DFT results

DFT-PBEsol gives Cu$_2$NF (space group P$\bar{4}$m2, No. 115) ((001) biaxial strain, ε$_∥$ = -2.4%, ε$_⊥$ = 0) a density of states N(E) averaged over approximately E$_F$ ± 0.2 eV of 0.314 states/eV per atom and an average Fermi velocity of 3.618 10⁵ m/s.
DFT-PBEsol gives tin silicide (SnSi$_2$) (space group I4/mmm, No. 139) a density of states N(E) averaged over approximately E$_F$ ± 0.2 eV of 0.463 states/eV per atom, an average Fermi velocity of 11.55 10⁵ m/s and a relative energy E$_{rel}$ (reference: P$\bar{3}$m1 structure) of 128.0 meV per atom.
rSCAN gives Zr$_3$Ti$_3$Hg$_2$ intermetallic (space group R32, No. 155) ((10$\bar{1}$0) plane strained biaxially by +2%) a density of states N(E) averaged over approximately E$_F$ ± 0.2 eV of 0.711 states/eV per atom.
DFT-PBE predicts that hafnium titanium tungsten nitride (Hf$_2$TiWN$_4$) (space group P2/m, No. 10) has a density of states N(E) averaged over approximately E$_F$ ± 0.2 eV of 0.339 states/eV per atom.
DFT (LDA) predicts that niobium arsenide (NbAs$_2$) (space group I4/mmm, No. 139) has a density of states N(E) averaged over approximately E$_F$ ± 0.2 eV of 0.499 states/eV per atom and an average Fermi velocity of 7.904 10⁵ m/s.
WC predicts that lead iron tantalum oxide (Pb$_2$FeTaO$_6$) (space group P4/mmm, No. 123) (remark: not the ground state) has a density of states N(E) averaged over approximately E$_F$ ± 0.2 eV of 0.271 states/eV per atom, a spin polarisation in the vicinity of the Fermi level of -51.09 % and a largest local magnetic moment (spin contribution) of 3.410 μ_B. Measurements on Pb2FeTaO6 (alloy, R3m) find an ordered moment of 3.08 μB (for Fe, 10 K, neutron powder diffraction).
DFT-PBE gives a 2D sheet of copper sulfide (CuS) (cell parameters taken from FeS) a density of states N(E) averaged over approximately E$_F$ ± 0.2 eV of 0.997 states/eV per atom.
r²SCAN+rVV10 gives a 2D sheet of lead tin selenide (PbSnSe$_3$) (in-plane uniaxial ε = +2.4%, ⊥ shortest lattice translation) a density of states N(E) averaged over approximately E$_F$ ± 0.2 eV of 0.343 states/eV per atom.
DFT (r2SCAN) predicts that LuRu3B2 (space group P6/mmm) (+3% biaxial strain in the (0001) plane) has a density of states N(E) averaged over approximately E$_F$ ± 0.2 eV of 0.647 states/eV per atom, an elastic strain energy of 31.59 meV per atom and an average in-plane normal stress (+ tensile, − compressive) of 12.73 GPa.
revPBE predicts that Ge$_2$Sn (space group P3m1, No. 156) has a density of states N(E) averaged over approximately E$_F$ ± 0.2 eV of 0.077 states/eV per atom.
DFT-PBE gives HfTi2N3 (space group I4/mmm) (+1.5% biaxial strain in the (001) plane) a density of states N(E) averaged over approximately E$_F$ ± 0.2 eV of 0.399 states/eV per atom, an elastic strain energy of 8.788 meV per atom and an average in-plane normal stress (+ tensile, − compressive) of 8.805 GPa.
PBE+D3(BJ) gives CdIn2GeO6 (space group P-6m2) (at 5 GPa) a density of states N(E) averaged over approximately E$_F$ ± 0.2 eV of 0.086 states/eV per atom.